Computed values

1. ordered Cd₀.₅Zn₀.₅Se (space group Pmc2₁, No. 26): PBEsol volume 25 Å³ per atom
2. Pb₄HgTeSe₄ (space group I4/m, No. 87): PET-OMAD-S (machine-learned potential) volume 28 Å³ per atom
3. Ba₃Sb₂O₈ (space group R3̄m, No. 166): r2SCAN formation energy -2.3 eV per atom
4. HfVAl2 (space group I4/mmm): PET-MAD-S 1.6 (machine-learned potential) volume 17 Å³ per atom
5. GaB2P2Sb (space group P3m1): PBEsol lowest optical phonon at the zone centre (negative if imaginary) 83.84 cm⁻¹, mean lattice thermal conductivity at 300 K 61.29 W/(m K), lattice thermal conductivity across the c axis at 300 K 66.84 W/(m K), lattice thermal conductivity along the c axis at 300 K 50.20 W/(m K), mean lattice thermal conductivity at 300 K with a single isotope of each element 67.88 W/(m K)
6. ordered LiIn₀.₅Al₀.₅SeS (space group C2, No. 5): MACE-MPA-0 (machine-learned potential) bulk modulus 36 GPa
7. NbW₂B₆ (space group R3̄m, No. 166): r2SCAN volume 9 Å³ per atom
8. Pb₃Si₄Ge₇ (space group R3m, No. 160): MS1 density of states within about 0.4 eV of the Fermi level 0.143 states/eV per atom
9. chalcopyrite cadmium germanium diphosphide: r2SCAN (remark: without LO-TO splitting) highest zone-center phonon 382 cm⁻¹
10. Mg₂AuAlTe₄ (space group I4̄2m, No. 121): PBEsol bulk modulus 45 GPa
11. ZnAl2Se4 (space group I-42m), -1% biaxial strain in the (110) plane: HISS calculated band gap 3.5 eV; vs measured: unstrained ZnAl2Se4 (I-4): band gap 3.52 eV (13 K, optical energy gap)
12. TiPt₃S₈ (space group P3̄m1, No. 164): HSE06+D3(BJ) calculated smallest direct gap 0.456 eV
13. HfZr3SSe7 (space group P3m1): rVV10 elastic constant C33 43.75 GPa, elastic constant C44 11.00 GPa, Poisson's ratio (Hill average) 0.239
14. CuPt-ordered InAlP2 (space group R3m), -2% biaxial strain in the (0001) plane: PET-OMat-S+D3(BJ) (machine-learned potential) (remark: without LO-TO splitting) highest zone-center phonon 432 cm⁻¹
15. GaAl₂N₃ (space group P3m1, No. 156), under an applied pressure of 3 GPa: r2SCAN lowest optical phonon at the zone centre (negative if imaginary) 149.5 cm⁻¹, mean lattice thermal conductivity at 300 K 153.5 W/(m K), lattice thermal conductivity across the c axis at 300 K 183.8 W/(m K), lattice thermal conductivity along the c axis at 300 K 92.98 W/(m K), mean lattice thermal conductivity at 300 K with a single isotope of each element 163.1 W/(m K)
16. Li₃BrICl (space group Cc, No. 9), (100)-plane biaxial strain: +1.5%: r2SCAN volume 26 Å³ per atom
17. ZrPtZnIn (space group F-43m): HSE06 (remark: doubtful: it includes the strain energy of another functional's geometry) formation energy -0.7 eV per atom
18. Sc₂HfS₄ (space group Cmmm, No. 65): SevenNet-0 (machine-learned potential) (remark: without LO-TO splitting) highest zone-center phonon 317 cm⁻¹
19. layered lithium niobite: MS0 volume 9 Å³ per atom; vs measured: volume 9.66 Å³/atom (diffraction)
20. silver orthothiophosphate (space group I4̄2m, No. 121): SevenNet-0 (machine-learned potential) lowest optical phonon at the zone centre (negative if imaginary) 27.80 cm⁻¹
21. ordered W₀.₇₅Mo₀.₂₅S₀.₅Se₁.₅ (space group P3m1, No. 156), (0001)-plane biaxial strain: +1.5%: r2SCAN+D3(BJ) lattice constant a 3.312 Å, lattice constant c 25.66 Å, density 8.077 g/cm³, mean distance to the nearest neighbour 2.507 Å, shortest distance from Se to its first shell of neighbours 2.527 Å, longest distance from Se to its first shell of neighbours 2.531 Å
22. In2GaF5 (space group I4mm), +2% uniaxial strain along [110]: r2SCAN+rVV10 (remark: without LO-TO splitting) highest zone-center phonon 590 cm⁻¹
23. Ta₅Si (space group R3̄m, No. 166): r2SCAN+D3(BJ)-ATM calculated band gap 0.0 eV
24. ordered BaMnNiSb₀.₅As₁.₅ (space group C2, No. 5): vdW-DF-cx density of states within about 0.4 eV of the Fermi level 0.712 states/eV per atom, spin polarisation near the Fermi level 19.73 %, largest spin moment on one atom 2.958 μB
25. CaInAlCl₄F₂ (space group C2, No. 5): optPBE-vdW electron effective mass 1.45 electron masses
26. sodium tetraiodoindate (space group I4̄, No. 82): PBEsol (remark: doubtful: it relaxed to a cell whose proportions differ from the given one's by over 8%) hole mass (harmonic mean over directions) 1.195 m_e, elastic constant C11 5.69 GPa, elastic constant C12 2.60 GPa, elastic constant C13 4.09 GPa, elastic constant C33 4.19 GPa
27. HfNbCr₄ (space group F4̄3m, No. 216), (110) biaxial strain, ε_∥ = +3%, ε_⊥ = 0: MACE-MPA-0 (machine-learned potential) energy relative to the unstrained cell 36.28 meV/atom, mean in-plane stress, positive in tension 12.56 GPa
28. Pt₄Mg₃In₅ (space group P4̄3m, No. 215): HSE06 lowest optical phonon at the zone centre (negative if imaginary) 77.78 cm⁻¹
29. Cs₂SiS₃ (space group C2/m, No. 12): r2SCAN lowest optical phonon at the zone centre (negative if imaginary) 28.98 cm⁻¹, mean electronic relative permittivity 3.270, long-wavelength refractive index (mean over directions) 1.808
30. CuInSiTe4 (space group I-4): AM05 formation energy -0.1 eV per atom
31. TaNb2RuN4 (space group Pmm2): PET-OMAD-S (machine-learned potential) formation energy -0.9 eV per atom
32. Zr₃SeS₂ (space group R32, No. 155): LDA highest zone-centre vibration of the computed cell 326.7 cm⁻¹, energy of mixing from ZrS and ZrSe in the P-6m2 structure 20.63 meV/atom